{"compound": "B2 NiAl", "space_group": "Pm-3m", "method": "AM05", "remark": "without LO-TO splitting", "highest optical phonon frequency at Γ [cm-1]": 309}
{"compound": "cubic Sn3N4", "space_group": "I-43d, #220", "method": "DFT (PBE)", "remark": "without LO-TO splitting", "highest optical phonon frequency at Γ [cm-1]": 681}
{"compound": "β-MoSi2", "system": "+3% biaxial strain in the (0001) plane", "experiment": "unstrained MoSi2 (I4/mmm): highest zone-centre phonon 440 cm⁻¹ (Raman scattering)", "method": "DFT (PBE)", "remark": "without LO-TO splitting", "highest optical phonon frequency at Γ [cm-1]": 406}
{"compound": "rhombohedral ordered LiTa0.5Nb0.5O3", "space_group": "R-3, #148", "system": "-1.5% biaxial strain in the (0001) plane", "method": "MACE-MPA-0 (machine-learned potential)", "remark": "without LO-TO splitting", "highest optical phonon frequency at Γ [cm-1]": 891}
{"compound": "orthorhombic V3TaSi3Ge", "space_group": "Pmm2, #25", "method": "PET-MAD-S 1.6 (machine-learned potential)", "remark": "without LO-TO splitting", "highest optical phonon frequency at Γ [cm-1]": 415}
{"compound": "rhombohedral ordered Mg0.5Cd0.5S", "space_group": "R3m, #160", "system": "+2% biaxial strain in the (0001) plane", "method": "RPBE", "remark": "without LO-TO splitting", "highest optical phonon frequency at Γ [cm-1]": 310}
{"compound": "Ba2FeTaO6", "space_group": "P4/mmm", "method": "MACE-MPA-0 (machine-learned potential)", "remark": "not the ground state; without LO-TO splitting", "highest optical phonon frequency at Γ [cm-1]": 652}
{"compound": "trigonal ordered AlP0.5As0.5", "space_group": "P3m1, #156", "system": "+0.75% biaxial strain in the (0001) plane", "method": "r2SCAN meta-GGA", "remark": "without LO-TO splitting", "highest optical phonon frequency at Γ [cm-1]": 466}
{"compound": "cubic Si3N4", "space_group": "I-43d, #220", "system": "on the lattice of Ge3N4", "experiment": "unstrained Si3N4 (P63/m): highest zone-centre phonon 1047 cm⁻¹ (Raman)", "method": "DFT (PBE)", "remark": "without LO-TO splitting", "highest optical phonon frequency at Γ [cm-1]": 715}
{"compound": "InBP2", "space_group": "P3m1", "method": "PET-OMAD-S (machine-learned potential)", "remark": "without LO-TO splitting", "highest optical phonon frequency at Γ [cm-1]": 692}
{"compound": "NiPtAl5", "space_group": "R3m", "method": "PET-OMat-S (machine-learned potential)", "remark": "without LO-TO splitting", "highest optical phonon frequency at Γ [cm-1]": 339}
{"compound": "tetragonal IrNa4O4", "space_group": "I4/m, #87", "system": "at 10 GPa", "method": "PET-OMAD-S (machine-learned potential)", "remark": "without LO-TO splitting", "highest optical phonon frequency at Γ [cm-1]": 746}
{"compound": "zinc-blende BeS", "method": "DFT (PBEsol)", "remark": "without LO-TO splitting", "highest optical phonon frequency at Γ [cm-1]": 576}
{"compound": "orthorhombic Pt2Nb", "space_group": "Immm, #71", "system": "on the lattice of VPt2", "method": "MACE-MPA-0 (machine-learned potential)", "remark": "without LO-TO splitting", "highest optical phonon frequency at Γ [cm-1]": 234}
{"compound": "CsPbIClBr", "space_group": "Pmmm", "method": "MACE-MPA-0 (machine-learned potential)", "remark": "without LO-TO splitting", "highest optical phonon frequency at Γ [cm-1]": 91}
{"compound": "MnFe2Co3", "space_group": "Cmmm", "method": "PET-OMat-S (machine-learned potential)", "remark": "without LO-TO splitting", "highest optical phonon frequency at Γ [cm-1]": 300}
{"compound": "monoclinic ordered CdS0.25Se0.5Te0.25", "space_group": "Cm, #8", "method": "PET-MAD-S 1.6 (machine-learned potential)", "remark": "without LO-TO splitting", "highest optical phonon frequency at Γ [cm-1]": 258}
{"compound": "tetragonal Al2GaYN4", "space_group": "P-42m, #111", "system": "on the lattice of ScGaAl2N4", "method": "DFT (PBEsol)", "remark": "without LO-TO splitting", "highest optical phonon frequency at Γ [cm-1]": 736}
{"compound": "tetragonal PbTiSr2O6", "space_group": "P4/mmm, #123", "method": "DFT (PBE)", "remark": "without LO-TO splitting", "highest optical phonon frequency at Γ [cm-1]": 727}
{"compound": "rhombohedral MgSiN2", "space_group": "R3m, #160", "experiment": "MgSiN2 (wurtzite-derived orthorhombic, Pna21): highest zone-centre phonon 1026 cm⁻¹ (powder, Raman)", "method": "MACE-MPA-0 (machine-learned potential)", "remark": "without LO-TO splitting", "highest optical phonon frequency at Γ [cm-1]": 1026}
{"compound": "2H-AlP", "system": "on the lattice of GaP", "method": "DFT (PBE)", "remark": "without LO-TO splitting", "highest optical phonon frequency at Γ [cm-1]": 427}
{"compound": "trigonal ordered Hg0.5Zn0.5S0.5Te0.5", "space_group": "P3m1, #156", "method": "PET-OMAD-S+D3(BJ) (machine-learned potential)", "remark": "without LO-TO splitting", "highest optical phonon frequency at Γ [cm-1]": 274}
{"compound": "orthorhombic ordered Sr0.5Ca0.5HfO3", "space_group": "Imm2, #44", "method": "SevenNet-l3i5+D3(BJ) (machine-learned potential)", "remark": "without LO-TO splitting", "highest optical phonon frequency at Γ [cm-1]": 802}
{"compound": "MoZn3", "space_group": "Pm-3m", "method": "PET-OMat-S (machine-learned potential)", "remark": "without LO-TO splitting", "highest optical phonon frequency at Γ [cm-1]": 233}